When TiAl2 [Cmmm] is calculated with EAM (force field), the volume is 16.6 Å³ per atom. Measurements on it find a volume of 16.09 Å³/atom (diffraction). When Ba2Hf7Se16 [R-3] is calculated with SevenNet-l3i5+D3(BJ) (machine-learned potential), the volume is 25.5 Å³ per atom. We ran rev-vdW-DF2 on FePTe₃ [C2/m, monoclinic] and found that its volume is 24.3 Å³ per atom. We ran PBE on ZrTa₃Si₂ [Pmc2₁, orthorhombic] ((001)-plane biaxial strain: +3%) and found that its volume is 17.6 Å³ per atom. When Ti₃TaSi₄ [Pmmm, orthorhombic] (-2.4% [001] uniaxial strain) is calculated with PBEsol, the volume is 14.4 Å³ per atom. We ran PET-MAD-S 1.6 (machine-learned potential) on Sc2GaN3 [C2/m] and found that its volume is 10.8 Å³ per atom. We ran PET-OMat-S (machine-learned potential) on MnMoO₄ [Cmmm, orthorhombic] ((010)-plane biaxial strain: +0.5%) and found that its volume is 11.6 Å³ per atom. Experiment gives unstrained MnMoO4 (C2/m) a volume of 14.23 Å³/atom (diffraction). We ran MACE-MPA-0 (machine-learned potential) on Cs2Ni3P2Br2 [Fmm2] (at 2 GPa) and found that its volume is 25.3 Å³ per atom. We ran PBEsol on MnP-type PdSn ((010)-plane biaxial strain: +0.5%) and found that its volume is 19.0 Å³ per atom. Experiment gives unstrained PdSn (Pnma) a volume of 18.74 Å³/atom (diffraction). When Mg₂GeSiO₆ [Cc, monoclinic] is calculated with MACE-MPA-0 (machine-learned potential), the volume is 11.0 Å³ per atom. We ran r2SCAN on Mg₈S₃Se₅ [R3m, rhombohedral] and found that its volume is 24.8 Å³ per atom. We ran PBE+D3(BJ) on HfTe₂ [P-3m1, trigonal] and found that its volume is 28.6 Å³ per atom. When NbW₃S₇Se [Pm, monoclinic] ((001)-plane biaxial strain: +2%) is calculated with LDA, the volume is 18.0 Å³ per atom. When Fe₂O₃ [R-3c, rhombohedral] ((0001)-plane biaxial strain: -4.5%) is calculated with MACE-MPA-0 (machine-learned potential), the volume is 10.3 Å³ per atom. When unstrained Fe2O3 (C2/c) is measured, the volume is 10.07 Å³/atom (293 K, diffraction). We ran PBE on In5Sn [C2/m] (-1.5% biaxial strain in the (010) plane) and found that its volume is 27.9 Å³ per atom. When Ga2NP [P3m1] (-3% biaxial strain in the (0001) plane) is calculated with PET-OMat-S (machine-learned potential), the volume is 15.4 Å³ per atom. We ran LDA on wurtzite SiGe [P6₃mc, hexagonal] and found that its volume is 20.9 Å³ per atom. We ran LDA on 1T-PtSe₂ (at 1 GPa) and found that its volume is 19.1 Å³ per atom. Measurements on PtSe2 (P-3m1) at ambient pressure find a volume of 20.18 Å³/atom (diffraction). We ran LDA on NiGe [P63/mmc] and found that its volume is 13.2 Å³ per atom. When NiGe (Pnma) is measured, the volume is 13.40 Å³/atom (diffraction). When orthorhombic ZnSnN₂ [Pna2₁, orthorhombic] is calculated with LAK, the volume is 13.9 Å³ per atom. We ran PBE on hexagonal Ni₂Si and found that its volume is 11.0 Å³ per atom. In the lab, it shows a volume of 10.22 Å³/atom (diffraction). When orthorhombic PtGe is calculated with PBE, the volume is 16.9 Å³ per atom. When it is measured, the volume is 16.14 Å³/atom (diffraction). We ran PET-MAD-S 1.6 (machine-learned potential) on CoNiAs₂ [P-3m1, trigonal] (-0.8% [11-20] uniaxial strain) and found that its volume is 13.7 Å³ per atom. When antiperovskite Sc₃BIn [Pm-3m, cubic] is calculated with PET-MAD-S 1.6 (machine-learned potential), the volume is 20.6 Å³ per atom. Experiment gives it a volume of 18.96 Å³/atom (diffraction). When LiCuMn2O4 [P-1] (-3.6% biaxial strain in the (001) plane) is calculated with PBE (remark: doubtful: the cells may differ in a second way, such as a distortion that only some of them made, so their differences needn't come from the stated change), the volume is 11.1 Å³ per atom. When GaTa [Cmmm, orthorhombic] is calculated with LDA, the volume is 15.8 Å³ per atom. When BiSbTe₃ [R3m, rhombohedral] (-4.5% [11-20] uniaxial strain) is calculated with SevenNet-0+D3(BJ) (machine-learned potential), the volume is 32.0 Å³ per atom. We ran rev-vdW-DF2 on 1T-PtS₂ ((0001)-plane biaxial strain: -1.2%) and found that its volume is 18.2 Å³ per atom. In experiments on unstrained PtS2 (P-3m1), the volume is 18.26 Å³/atom (diffraction). We ran PET-OMat-S (machine-learned potential) on Zn₂SiO₄ [I-42m, tetragonal] and found that its volume is 12.8 Å³ per atom. When Zn2SiO4 (R-3) is measured, the volume is 12.52 Å³/atom (diffraction). When MoCo₂B₄ [Immm, orthorhombic] ((010)-plane biaxial strain: +1.5%) is calculated with AM05, the volume is 8.1 Å³ per atom. When unstrained MoCo2B4 (Immm) is measured, the volume is 8.34 Å³/atom (diffraction). We ran r2SCAN on BaSrHf₂O₆ [Imm2, orthorhombic] (at 20 GPa) and found that its volume is 12.8 Å³ per atom. We ran optB86b-vdW on trigonal Se [P3221] and found that its volume is 25.2 Å³ per atom. In the lab, it shows a volume of 27.10 Å³/atom (diffraction).